{"compound": "CuSe3Br", "space_group": "Pmna", "experimental value": "CuSe3Br (phase not stated): optical gap = 2.0 eV (single crystal, 298 K, approximate value, spectral reflectance)", "method": "HSE06", "theoretical band-gap energy [eV]": 1.83}
{"compound": "K4O(SO4)", "space_group": "C2, monoclinic", "method": "r2SCAN", "theoretical band-gap energy [eV]": 2.04}
{"compound": "delafossite SmCuO2", "method": "HSE06", "remark": "4f levels left out", "theoretical band-gap energy [eV]": 3.80}
{"compound": "half-Heusler HfIrSb", "method": "r2SCAN+rVV10", "theoretical band-gap energy [eV]": 1.40}
{"compound": "zinc antimonate (ZnSb2O6)", "space_group": "P-31m, trigonal", "experimental value": "ZnSb2O6 (P42/mnm): band gap = 3.35 eV (powder, UV-vis diffuse reflectance)", "method": "r2SCAN", "theoretical band-gap energy [eV]": 2.30}
{"compound": "Tl2Sn2S5", "space_group": "C2/c, monoclinic", "experimental value": "band gap = 1.17 eV", "method": "HSE06", "theoretical band-gap energy [eV]": 2.12}
{"compound": "magnesia (MgO)", "experimental value": "band gap = 7.8 eV (rock-salt, approximate)", "method": "DD-r2SCANH", "theoretical band-gap energy [eV]": 8.63}
{"compound": "Hf5GaSn3", "space_group": "P6_3/mcm, hexagonal", "method": "r2SCAN", "theoretical band-gap energy [eV]": 0.00}
{"compound": "Ca2Ir2I", "space_group": "P-6m2", "method": "r2SCAN", "theoretical band-gap energy [eV]": 0.00}
{"compound": "Pd6Tl2B", "space_group": "I4/mmm, tetragonal", "system": "nonmagnetic calculation", "method": "r2SCAN", "theoretical band-gap energy [eV]": 0.00}
{"compound": "CuZnS2", "space_group": "P-3m1, trigonal", "method": "r2SCAN", "theoretical band-gap energy [eV]": 0.00}
{"compound": "MgSnI4", "space_group": "P-3m1, trigonal", "method": "HSE06", "theoretical band-gap energy [eV]": 2.61}
{"compound": "Hg2AlTaO6", "space_group": "R-3, rhombohedral", "method": "HSE06", "theoretical band-gap energy [eV]": 2.62}
{"compound": "PbGe3Se4", "space_group": "Pm, monoclinic", "method": "HSE06", "theoretical band-gap energy [eV]": 1.14}
{"compound": "RbTa(BO3)2", "space_group": "R-3", "method": "HSE06", "theoretical band-gap energy [eV]": 4.60}
{"compound": "thorium monoarsenide (ThAs)", "space_group": "Pm-3m, cubic", "method": "PBE", "theoretical band-gap energy [eV]": 0.00}
{"compound": "Cs2PO3", "space_group": "C2/m", "method": "HSE06", "theoretical band-gap energy [eV]": 5.07}
{"compound": "Na2PbHg3Cl12", "space_group": "P2/m", "method": "HSE06+D3", "theoretical band-gap energy [eV]": 2.70}
{"compound": "PbBiReO7", "space_group": "R-3, rhombohedral", "method": "HSE06", "theoretical band-gap energy [eV]": 2.49}
{"compound": "LaBi2O4I", "space_group": "P4/mmm, tetragonal", "method": "HSE06+D3", "theoretical band-gap energy [eV]": 2.09}
{"compound": "Cs3As2I9", "space_group": "P-3m1, trigonal", "method": "HSE06", "theoretical band-gap energy [eV]": 1.95}
{"compound": "KSrBi2O6", "space_group": "Pmc21", "method": "PBEsol", "theoretical band-gap energy [eV]": 0.00}
{"compound": "CrB-type ThRh", "experimental value": "band gap = 0 eV (B_f, a metal, no gap)", "method": "PBE", "theoretical band-gap energy [eV]": 0.00}
{"compound": "Cd2SbCl7", "space_group": "R-3m, rhombohedral", "method": "HSE06", "theoretical band-gap energy [eV]": 3.34}
{"compound": "Th2SnSi3", "space_group": "Imm2, orthorhombic", "method": "r2SCAN+rVV10", "theoretical band-gap energy [eV]": 0.00}
{"compound": "Ag2S", "space_group": "P212121", "experimental value": "Ag2S (α, monoclinic): band gap = 1.0 eV (298 K, approximate value)", "method": "HSE06", "theoretical band-gap energy [eV]": 0.11}
{"compound": "Ba3AlP3", "space_group": "Cmce, orthorhombic", "method": "HSE06", "theoretical band-gap energy [eV]": 1.34}
{"compound": "Li2PbZrF8", "space_group": "I-4", "method": "DD-RSH-CAM with spin-orbit coupling", "theoretical band-gap energy [eV]": 8.95}
{"compound": "Ti2CO2 MXene", "method": "HSE06", "theoretical band-gap energy [eV]": 0.80}
{"compound": "Cs2Pt3Tl5", "space_group": "R-3m", "system": "no spin", "method": "r2SCAN", "theoretical band-gap energy [eV]": 0.00}
{"compound": "Sn8IF31", "space_group": "P4mm, tetragonal", "method": "HSE06", "theoretical band-gap energy [eV]": 2.34}
{"compound": "Dy2Ni3B6", "space_group": "Cmmm, orthorhombic", "method": "r2SCAN", "remark": "4f levels left out", "theoretical band-gap energy [eV]": 0.00}